Calculations on NaAsS2 (P21/c) (on the r2SCAN structure) with DD-RSH-CAM with spin-orbit coupling yield a calculated band gap of 2.55 eV. As measured, it has a band gap of 2.23 eV.
Calculations on EuMg2Sb2 (P-3m1, trigonal) (structure from r2SCAN with the rVV10 vdW correction) with r2SCAN0 yield a calculated band gap of 1.89 eV.
With G0W0@HSE06, we obtain for ilmenite NiTiO3 (R-3, rhombohedral) (lattice parameters and atomic positions from r2SCAN+U) a calculated band gap of 4.90 eV.
Calculations on SeCl4 (C2/c, monoclinic) with HSEsol yield a calculated band gap of 4.10 eV.
Calculations on gamma-CuBr (F-43m, cubic) with r2SCANh yield a calculated band gap of 1.79 eV. As measured, it has a band gap of 3.08 eV (γ, 0 K, direct).
Calculations on In2Te3 (Imm2, orthorhombic) (structure from r2SCAN with the rVV10 vdW correction) with G0W0@HSE06 yield a calculated band gap of 1.25 eV. In experiments on In2Te3 (α, F-43m), the band gap is 1.2 eV (0 K).
With DD-r2SCANH with spin-orbit coupling, we obtain for orthorhombic LaScO3 (Pnma) (on the r2SCAN structure) a calculated band gap of 6.64 eV. Experimentally, it has a band gap of 6.0 eV (onset of optical conductivity).
With SCAN, we obtain for CaB4O7 (P21/c, monoclinic) a calculated band gap of 6.35 eV.
Calculations on zinc blende BeSe (r2SCAN-optimized structure) with DD-r2SCANH with spin-orbit coupling yield a calculated band gap of 3.93 eV. As measured, it has a band gap of 4.2 eV.
Calculations on epsilon-TeI4 with B3LYP (remark: it relaxed far from the starting structure) yield a calculated band gap of 3.36 eV.
Calculations on NaCl-type BaTe (structure from r2SCAN with the rVV10 vdW correction) with an optimally tuned hybrid with spin-orbit coupling yield a calculated band gap of 2.70 eV.
With hybrid DFT (HSE06), we obtain for Li2WO3(TeO3) (P21/c, monoclinic) a calculated band gap of 4.90 eV.
With BEEF-vdW, we obtain for PbFCl-type LaOCl a calculated band gap of 4.00 eV.
With r2SCAN, corrected for spin-orbit coupling, we obtain for SbSeI (Pnma, orthorhombic) a calculated band gap of 1.51 eV. When SbSeI (Pnma) is measured, the band gap is 1.66 eV (indirect).
With r2SCAN0, we obtain for cubic SrCl2 a calculated band gap of 7.66 eV. Experimentally, it has a band gap of 7.5 eV.
With PBEsol-1/2, we obtain for β-RuP4 (r2SCAN-optimized structure) a calculated band gap of 1.43 eV. As measured, it has a band gap of 0.64 eV (h, triclinic, powder, 400 to 550 K, thermal gap, twice the resistivity activation energy, resistivity vs temperature).
Calculations on Sm4GaSbS9 (Aea2, orthorhombic) (r2SCAN-optimized structure) with DD-r2SCANH (remark: 4f levels left out) yield a calculated band gap of 3.38 eV. In experiments on it, the band gap is 2.23 eV (orthorhombic).
Calculations on marcasite-type OsP2 (r2SCAN-optimized structure) with GLLB-SC yield a calculated band gap of 1.31 eV. Experiment gives OsP2 (Pnnm) a band gap of 1.13 eV (powder, 298 K, diffuse reflectance).
Calculations on BaLa2In2Se7 (Pbam, orthorhombic) with B3LYP yield a calculated band gap of 2.01 eV.
Calculations on powellite (CaMoO4) (r2SCAN-optimized structure) with G0W0@r2SCAN, plus r2SCAN's shift by spin-orbit coupling yield a calculated band gap of 5.70 eV. Experimentally, it has a band gap of 4.5 eV (tetragonal scheelite, single crystal, optical absorption).
Calculations on rhombohedral BiFeO3 with r2SCAN+U, corrected for spin-orbit coupling yield a calculated band gap of 2.50 eV.
With HSEsol, we obtain for α-CsCl (Pm-3m, cubic) a calculated band gap of 6.53 eV. Experiment gives it a band gap of 8.0 eV.
With r2SCAN+rVV10, corrected for spin-orbit coupling, we obtain for monoclinic NaSbS2 a calculated band gap of 1.00 eV. In experiments on NaSbS2 (C2/c), the optical gap is 1.73 eV (at room temperature, by diffuse reflectance, on a powder).
Calculations on gamma-CuCl (r2SCAN-optimized structure) with r2SCAN0 yield a calculated band gap of 3.38 eV. Experiment gives it a band gap of 3.4 eV (direct).
Calculations on YCd4O(BO3)3 (Cm, monoclinic) (r2SCAN-optimized structure) with QSGW yield a calculated band gap of 5.80 eV.
With PBE0, we obtain for rock salt CaSe a calculated band gap of 3.69 eV. Experimentally, it has a band gap of 3.85 eV (NaCl type, single crystal, 2 K, indirect, X conduction band to Γ valence band).
With HSEsol, we obtain for α-BeSO4 a calculated band gap of 9.17 eV.
Calculations on ottemannite Sn2S3 with HSEsol yield a calculated band gap of 1.21 eV. In experiments on Sn2S3 (Pnma), the band gap is 1.1 eV (single crystal, XPS and inverse photoemission).
With HSEsol, we obtain for szomolnokite (FeSO4·H2O) a calculated band gap of 4.12 eV.
With HSE06, corrected for spin-orbit coupling, we obtain for chalcopyrite-type ZnSnSb2 a calculated band gap of 0.24 eV. When it is measured, the band gap is 0.4 eV.
With HSE06, corrected for spin-orbit coupling, we obtain for KAg2SbS3 (P-1, triclinic) a calculated band gap of 2.66 eV.
With B3LYP, we obtain for CdI2-type MgI2 (P-3m1, trigonal) (remark: it relaxed far from the starting structure) a calculated band gap of 5.02 eV.